* A15 Ti$_{3}$Au: DFT (PBEsol) mean atomic volume 16.0 A^3/atom [experiment: volume 16.54 Å³/atom (diffraction)]
* orthorhombic NbVZr$_{2}$Ti$_{4}$As$_{4}$ in Amm2: r2SCAN meta-GGA mean atomic volume 16.9 A^3/atom
* MgCu2SiS2Se2 in C2: HSE12s mean atomic volume 20.5 A^3/atom
* Sr2TiBiS6 in R-3: r2SCAN meta-GGA mean atomic volume 24.6 A^3/atom
* monoclinic ordered As$_{2}$Te$_{1.5}$S$_{1.5}$ in Cm, biaxially strained by -1.2% in the (001) plane: r2SCAN+D3(BJ) mean atomic volume 24.9 A^3/atom
* β-SnSe, [001] axis strained uniaxially by +1%: r2SCAN+rVV10 mean atomic volume 26.7 A^3/atom [experiment: unstrained SnSe (Fm-3m): volume 27.27 Å³/atom (diffraction)]
* orthorhombic NbTiSe$_{4}$ in Cmmm: r2SCAN meta-GGA mean atomic volume 23.1 A^3/atom
* tetragonal Hf$_{5}$IrIn$_{4}$ in P4/mmm: PET-OMat-S (machine-learned potential) mean atomic volume 20.8 A^3/atom